crystal  space group  case  experiment  theory  result
NaLiZnGeSe4  I-4, tetragonal  -  -  r²SCAN+rVV10  crystal density 4.13 g/cm^3; cohesive energy per atom 3.28 eV atom⁻¹
CuVF5  C2/c, monoclinic  -  -  r2SCAN meta-GGA  shear elastic modulus 32 GPa; modulus of elasticity 80 GPa
In4Sn2Bi  I4/mmm, tetragonal  -  -  r2SCAN meta-GGA  magnetic moment 0.00 μ_B/atom
Sc2N4S  Fd-3m, cubic  -  -  r2SCAN meta-GGA  shear elastic modulus 135 GPa; modulus of elasticity 338 GPa
GaSbTe  Pnma  -  -  r2SCAN meta-GGA  volume per atom 33.3 Å3/atom
Pr4OsTl  F-43m, cubic  -  -  r2SCAN meta-GGA  vF 2.47 10⁵ m/s
orthorhombic Sc2Mo3O12  -  -  -  r2SCAN meta-GGA  highest Γ-point phonon frequency without LO–TO splitting 1007 cm-1; fraction of the full-spectrum IR intensity in the strongest line between 770 and 1250 cm⁻¹ 16 %; IR intensity of the strongest mode between 770 and 1250 cm⁻¹ 3159 km/mol per formula unit; volume-normalized sum of IR mode intensities from 770 to 1250 cm⁻¹ 46.03 km/mol per Å³; position of the strongest infrared absorption line in the range 770 to 1250 cm⁻¹ 825 cm-1
Sr4HgSi  I4mm, tetragonal  -  -  r2SCAN meta-GGA  bulk modulus B0 24 GPa
HoScS3  Pnma  -  -  r2SCAN meta-GGA  κL along a at 300 K (BTE, r2SCAN) 2.27 W/mK; b-axis lattice thermal conductivity at 300 K from the Boltzmann transport equation with r2SCAN 2.06 W/mK; c-axis κ_lat at 300 K from first-principles Boltzmann transport (r²SCAN) 1.87 W/mK; phonon MFP at 50% of cumulative κL at 300 K from the Boltzmann transport equation with r2SCAN 12.7 nm; directionally averaged lattice thermal conductivity κl at 300 K for a monoisotopic composition (Peierls–Boltzmann equation, r2SCAN) 2.08 W/mK; 4ph scattering rate Γ_4ph normalised by the total rate for heat-carrying modes at 300 K (BTE with r2SCAN force constants) 14.5 %
Zr2Al5Si  P-4m2  -  -  DFT (PBEsol)  resistivity ρ at 300 K 15.2 micro-ohm cm
GdMnCu4  Cmmm  (131) surface  -  r2SCAN meta-GGA  surface formation energy 1.50 J/m2
CoSc2Ta3O6F12  P-3, trigonal  -  -  r²SCAN+rVV10  calculated energy band gap 0.64 eV
MgScAlO4  Imma  -  -  r2SCAN meta-GGA  volume per atom 10.7 Å3/atom
Pt3SeS2  P42/mmc  temperature: 900, bands: hse06, carriers: holes, doping: 19  -  perturbation theory (r²SCAN)  electronic contribution to the dielectric constant as entered in AMSET 13.3
Ag2In2Te3S  C2, monoclinic  -  -  r²SCAN+rVV10  bulk modulus B0 45 GPa
SrY2B15H2  I4/mmm, tetragonal  -  -  r2SCAN meta-GGA  bulk modulus B0 125 GPa
Sr2OI2  Ibam  -  -  r2SCAN meta-GGA  CB to CB+1 separation ΔE at the CBM k-point 1.37 eV; smallest separation ΔE_min to the next band for near-edge hole states 0.00 eV; smallest principal effective mass of holes 0.88 m0; mh* along the heaviest direction 4.65 m0; depth of the highest opposite-spin valence state below the valence band maximum 0.00 eV; vertical energy spacing from the valence band edge to the next band below 0.41 eV
Mg6Pt5H7  C2/m, monoclinic  -  -  r2SCAN meta-GGA  crystal density 9.23 g/cm^3; E_hull (compound itself excluded from the hull) 49 meV per atom; cohesive energy per atom 3.61 eV atom⁻¹; N(EF) 0.17 per eV per atom
CuMgVO4(OH)  P212121, orthorhombic  -  -  r2SCAN meta-GGA  bulk modulus B0 98 GPa
RhVO4  P21212, orthorhombic  -  -  Meep, on r²SCAN+U with the gap of HSE06  wire-grid polarisation extinction ratio for 365 nm light 19.7 dB; pass-axis transmittance of the wire grid at 365 nm 67 %
Re3B  Pnma, orthorhombic  -  Re3B (Cmcm): volume 12.21 Å³/atom (diffraction)  r2SCAN meta-GGA  volume per atom 12.4 Å3/atom
Pt4Zn3Ga  Pmmm, orthorhombic  -  -  phonons alone in PBEsol, at 300 K, with spin-orbit coupling  phonon contribution to the electrical resistivity at 300 K, including spin-orbit effects 5.72 micro-ohm cm; electron MFP at 300 K, SOC included 25.2 nm
LaAsO  C2/m  -  -  r2SCAN meta-GGA  shear elastic modulus 35 GPa; modulus of elasticity 92 GPa
Ag3Au5S4  R-3m, rhombohedral  -  -  r2SCAN meta-GGA  bulk modulus B0 45 GPa